Simulation summary

Formula	Symmetry	Case	Functional	Remark	Average volume per atom [Å³/atom]	experiment
Cu3Co	Fm-3m	-	EAM (force field)	not the ground state	12	-
Rb5Au3	P3m1	-	PET-OMAD-S (machine-learned potential)	-	53	-
BaAl4	I4/mmm	under an applied pressure of 2 GPa	DFT (PBEsol)	-	22	-
Ga3AlN4	Cmmm	-	DFT (PBE)	-	9	-
Co4B3	C2/c	-	DFT (PBEsol)	-	8	-
Ru3Rh2Al5	P4/mmm	biaxially strained by +1% in the (100) plane	DFT (PBEsol)	-	13	-
In4Al2As3Sb3	C2	-	DFT (PBEsol)	-	29	-
Pb3SO6	Cmcm	-	rev-vdW-DF2	-	18	Pb3SO6 (P21/m): volume 16.23 Å³/atom (diffraction)
Pt4GeSi3	Pmn21	-	DFT (PBEsol)	-	15	-
HfZr5N6	P-6m2	biaxially strained by +1.2% in the (11-20) plane	PET-OMat-S (machine-learned potential)	-	12	-
Ca2Tl3VO6	Fddd	-	PBE+U	-	16	-
Ti	Fm-3m	-	DFT (PBEsol)	-	17	Ti (P63/mmc): volume 17.66 Å³/atom (diffraction)
BaSrZr2O6	Pmm2	+2.4% strain applied along the [001] axis	rigid-ion Morse (force field)	doubtful	15	-
Hf4ZrNbN6	P3m1	biaxially strained by +1.5% in the (0001) plane	DFT (r2SCAN)	-	12	-
MgInAlO4	Imma	-	DFT (PBEsol)	-	11	-
SiWO5	Pmmm	at 8 GPa	DFT (r2SCAN)	-	11	-
WMo2	P-3m1	+1.2% strain applied along the [0001] axis	PET-OMAD-S (machine-learned potential)	-	16	-
SnMgSiGeN4	Cm	-	PET-OMAD-S (machine-learned potential)	-	13	-
Mg6LaPd	Amm2	under an applied pressure of 1.5 GPa	SevenNet-0 (machine-learned potential)	-	23	-
In3GaTe3Se	Immm	+0.8% strain applied along the [100] axis	DFT (PBEsol)	-	27	-
L11 PtCu	R-3m	-1% uniaxial strain along [0001]	PET-OMat-S (machine-learned potential)	-	14	-
Mg4AsI5	P-62m	-	DFT (PBEsol)	-	35	-
Cd2PCl	R-3m	-	PET-OMat-S (machine-learned potential)	-	23	-
HfZrTi2N4	Fmmm	-	MACE-MPA-0 (machine-learned potential)	-	11	-
MnTe	P63/mmc	at 4 GPa	DFT (LDA)	-	20	MnTe (P63/mmc) at ambient pressure: volume 25.08 Å³/atom (diffraction)
Tl2As2TiS6	P-3	-	PW91	-	25	-
ScHfZr3AlN2	P3m1	-	DFT (PBEsol)	-	17	-
Mn4InAlB4	Cmmm	-	DFT (r2SCAN)	-	11	-
CdV2P4O14	P-1	-	PBE+U	-	13	volume 11.79 Å³/atom (diffraction)
3C-BaRuO3	-	-	DFT (PBE)	-	13	BaRuO3 (R-3m): volume 13.78 Å³/atom (diffraction)
AgCrTe2	P-3m1	-	vdW-DF-cx	-	23	-
ordered Sn0.125Si0.875C	Cm	biaxially strained by +0.5% in the (001) plane	MACE-MPA-0+D3(BJ) (machine-learned potential)	-	11	-